{"compound": "NbWS3Se", "space_group": "P3m1, no. 156", "system": "-1.5% isotropic strain within the (0001) plane", "method": "DFT-LDA", "density of states within about 0.2 eV of the Fermi level [states/eV per atom]": 0.447}
{"compound": "zirconium silicon telluride", "space_group": "P4/nmm, no. 129", "system": "-3% [110] uniaxial strain", "method": "PBE+D3(BJ)", "mean transverse strain [%]": 1.027}
{"compound": "InAl2BP4", "space_group": "P3m1", "method": "optB88-vdW", "remark": "without LO-TO splitting", "top optical phonon [cm⁻¹]": 664}
{"compound": "Pb2ZrHfO6", "space_group": "P4/mmm", "method": "HSE06@PBE", "calculated smallest direct gap [eV]": 3.511}
{"compound": "greenockite (cadmium(II) sulfide)", "method": "r2SCAN meta-GGA", "elastic constant C33 [GPa]": 92.51, "elastic constant C44 [GPa]": 14.73, "Poisson's ratio (Hill average)": 0.372, "longitudinal speed of sound in a polycrystal [km/s]": 4.189, "transverse speed of sound in a polycrystal [km/s]": 1.890, "elastic Debye temperature [K]": 215.9, "expt.": "C33 = 93.8 GPa (hexagonal, class 6mm), C44 = 15.04 GPa (hexagonal, single crystal, constant electric field), Poisson's ratio = 0.364 (isotropic average of measured elastic constants), longitudinal speed of sound = 4500 m/s (hexagonal, point group 6mm, single crystal, extensional mode), transverse speed of sound = 1.8 km/s (hexagonal, class 6mm, piezoelectrically stiffened shear mode v4D), Debye temperature = 219 K"}
{"compound": "RbBi2", "space_group": "Fd-3m, no. 227", "method": "GGA-PBEsol", "volume [Å³ per atom]": 36.1}
{"compound": "SnTiS4", "space_group": "P3m1, no. 156", "method": "r2SCAN+D3(BJ)", "remark": "doubtful", "hole mass (harmonic mean over directions) [m_e]": 0.285}
{"compound": "rock-salt ZrN", "space_group": "Fm-3m", "method": "PW91", "density of states within about 0.2 eV of the Fermi level [states/eV per atom]": 0.329, "mean Fermi velocity [10⁵ m/s]": 10.29}
{"compound": "Sr2HfSnO6", "space_group": "C2/m, no. 12", "method": "DFT-LDA", "calculated band gap [eV]": 4.07}
{"compound": "YIn2Al2N5", "space_group": "Cm, no. 8", "method": "r2SCAN meta-GGA", "remark": "doubtful: it includes the strain energy of another functional's geometry", "energy of formation [eV per atom]": -0.97}
{"compound": "K4CuCrS4", "space_group": "I222, no. 23", "method": "PET-OMat-S (machine-learned potential)", "lowest optical phonon at the zone centre (negative if imaginary) [cm⁻¹]": 53.40}
{"compound": "rutile stannic oxide", "system": "(001) in-plane biaxial strain of +2%, no out-of-plane cell relaxation", "method": "SevenNet-l3i5 (machine-learned potential)", "lowest optical phonon at the zone centre (negative if imaginary) [cm⁻¹]": 134.2}
{"compound": "RuCo5Ni", "space_group": "Cm, no. 8", "system": "+2.4% [010] uniaxial strain", "method": "GGA-PBEsol", "density of states within about 0.2 eV of the Fermi level [states/eV per atom]": 1.473, "spin polarisation near the Fermi level [%]": -39.54, "largest spin moment on one atom [μB]": 1.749}
{"compound": "SnSiC2", "space_group": "P3m1", "system": "-1.2% biaxial strain in the (0001) plane", "method": "GGA-PBEsol", "calculated smallest direct gap [eV]": 1.811}
{"compound": "AgGaOSe", "space_group": "R3m, no. 160", "method": "GGA-PBEsol", "energy of formation [eV per atom]": -0.51}
{"compound": "ordered Al0.5Ga0.5P", "space_group": "P4/mmm, no. 123", "method": "SevenNet-l3i5 (machine-learned potential)", "volume [Å³ per atom]": 16.3}